First-principles data

Pb2CdSn3S6 (C2/m, #12) was studied in PET-OMAD-S (machine-learned potential), where its Voigt–Reuss–Hill shear modulus equals 20.47 GPa, its E_Hill equals 53.94 GPa, its Poisson's ratio (Voigt–Reuss–Hill average) equals 0.318, its speed of sound (longitudinal, polycrystalline) equals 3.504 km s⁻¹, its aggregate shear-wave velocity V_S equals 1.812 km s⁻¹ and its θ_D^el equals 209.8 K. ordered Ge0.5Si0.5O2 (C2221, #20) (+1.5% biaxial strain in the (010) plane) was studied in GLLB-SC, where its calculated band gap equals 7.72 eV. Within r2SCAN+D3(BJ), CsMg3CdAs3 (Pmm2, #25) is found to have a calculated band gap of 1.46 eV. Within r2SCAN, CdZn2SeTe2 (P3m1, #156) is found to have a K_0 of 49 GPa. Within r2SCAN, RuRh2In3 (I4/mmm, #139) (I4/mmm order with 67% unlike pairs) is found to have an atomic volume of 16.5 Å³/atom. Within PBEsol, HgAt2 (I-42d, #122) is found to have an atomic volume of 42.3 Å³/atom. Within HSE03, Ti6CoPt (I4/mmm, #139) is found to have a calculated band gap of 0.00 eV. Nb4Cr2IrRh (P4/mmm, #123) was studied in PBEsol+DMFT, where its calculated band gap equals 0.00 eV. GdVO4 (gadolinium orthovanadate) (I41/amd, #141) (+1% uniaxial strain along [110]) was studied in MACE-MPA-0 (machine-learned potential), where its strain energy equals 0.225 meV per atom and its applied uniaxial stress (σ > 0 for tension) equals 0.509 GPa. LiBGeS4 (I-4, #82) (I-4 order with 100% unlike pairs) was studied in r2SCAN, where its atomic volume equals 19.1 Å³/atom. HfS3 (P21/m) (-1.5% uniaxial strain along [100]) was studied in rev-vdW-DF2, where its calculated band gap equals 1.00 eV. In the lab, unstrained HfS3 (P21/m) shows a band gap of 1.95 eV. Within PBEsol, Fe3Pt4Si (I4/mmm) (on the lattice of Fe3Co4Si) is found to have an average nearest-neighbor distance ⟨d_NN⟩ of 2.397 angstrom and an average Pt-site bond length (14 nearest neighbors) of 2.571 angstrom. Within r2SCAN, KLaSn2O6 (I-42m, #121) (-2% biaxial strain in the (001) plane) is found to have an atomic volume of 13.0 Å³/atom. Within PBEsol+DMFT, La2CoNiCu2Si4 (P4mm) (+1.5% biaxial strain in the (110) plane) is found to have a maximum PM-phase persistent d-shell moment of 0.124 μB, a maximum short-time (τ = 0) d-shell moment of 1.372 μB and a ratio of the quasiparticle effective mass to the band mass of 1.131. Within r2SCAN, LuAg4 (I4/m) is found to have a calculated band gap of 0.00 eV. Ba2Ag2ZnO2Se2 (I4/mmm) was studied in HSE06, where its atomic volume equals 20.1 Å³/atom.